1. PtNiSi2 [#6], +0.8% isotropic strain within the (001) plane: r2SCAN meta-GGA average volume per atom 14 Å^3/atom
2. Ag10Te4SeS [#5], under 6 GPa pressure: DFT (PBEsol) average volume per atom 21 Å^3/atom
3. NbS [#187]: optB88-vdW average volume per atom 16 Å^3/atom; vs measured: volume 15.55 Å³/atom (diffraction)
4. NaS2TaO7 [#63]: MACE-MPA-0+D3(BJ) (machine-learned potential) average volume per atom 14 Å^3/atom
5. NbMnIrAl [#216]: HSE06 hybrid DFT average volume per atom 14 Å^3/atom
6. MgIn2HfN4 [#10]: PET-MAD-S 1.6 (machine-learned potential) average volume per atom 12 Å^3/atom
7. Heusler MnNi2Sb, uniaxial strain ε = -1% along [001]: DFT (PBEsol) average volume per atom 13 Å^3/atom; vs measured: unstrained MnNi2Sb (Fm-3m): volume 13.50 Å³/atom (diffraction)
8. Ti3Nb4N7 [#166], under 3 GPa pressure: PET-OMat-S (machine-learned potential) average volume per atom 10 Å^3/atom
9. BaCu2O2 [#141]: rigid-ion Morse (force field) (remark: doubtful: it relaxed to a cell whose proportions differ from the given one's by over 8%) average volume per atom 16 Å^3/atom; vs measured: volume 16.48 Å³/atom (diffraction)
10. Y2Sb2Te3 [#166]: rVV10 average volume per atom 34 Å^3/atom
11. Sn5Pb4Si3 [#156], -1.5% isotropic strain within the (11-20) plane: DFT (PBEsol) average volume per atom 32 Å^3/atom
12. CdBi2S4 [#166], uniaxial strain ε = -0.75% along [1-100]: r2SCAN+D3(BJ) average volume per atom 24 Å^3/atom
13. Ru7Co [#166]: DFT (PBEsol) average volume per atom 13 Å^3/atom
14. SrAg2Te2 [#15]: MACE-MPA-0 (machine-learned potential) average volume per atom 32 Å^3/atom
15. Pt2B [#58]: PET-OMat-S (machine-learned potential) average volume per atom 13 Å^3/atom
16. ZrNb3CrN5 [Imm2]: DFT (PBEsol) average volume per atom 10 Å^3/atom